According to HSE, mercury magnesium sulfide (HgMg$_4$S$_5$) in I-4, no. 82 (uniaxially strained by +3% along [110]) has a calculated band gap of 3.37 eV. According to MACE-MPA-0 (machine-learned potential), Se3 Sn1 Te3 Ti2 in P3m1, no. 156 (remark: doubtful: it includes the strain energy of another functional's geometry) has a ΔH$_f$ of -0.67 eV atom⁻¹. According to rVV10, C14H4Se12 in P-1 has an effective mass of electrons of 2.30 m_0. According to MACE-MPA-0 (machine-learned potential), LiCa5Cd5Sn in Imm2 (remark: without LO-TO splitting) has a highest phonon wavenumber at q = 0 (without LO–TO splitting) of 211 cm⁻¹. At the LAK level, hashemite (BaCrO$_4$) (remark: doubtful: it includes the strain energy of another functional's geometry) shows a ΔH$_f$ of -2.56 eV atom⁻¹. Experiment gives BaCrO4 (Pnma) a formation enthalpy of -342.2 kcal/mol (298 K). According to r²SCAN, Pb4SnSTe4 in R-3m has a cell volume per atom of 32.6 Å³ per atom. According to HSE, rutile GeO$_2$ in P4$_2$/mnm, no. 136 has a calculated lowest direct band-gap energy E$_{dir}$ of 3.820 eV. Measurements on GeO2 (P42/mnm) find a band gap of 4.68 eV (rutile). According to GW (G₀W₀@r2SCAN), Cu3PSe4 in Pmn21 (+3% uniaxial strain along [100], other dimensions held) (remark: doubtful: the result may owe much to the strain of another method's geometry) has a calculated lowest direct band-gap energy E$_{dir}$ of 0.520 eV. As measured, unstrained Cu3PSe4 (Pmn21) has a band gap of 1.35 eV (optical band gap).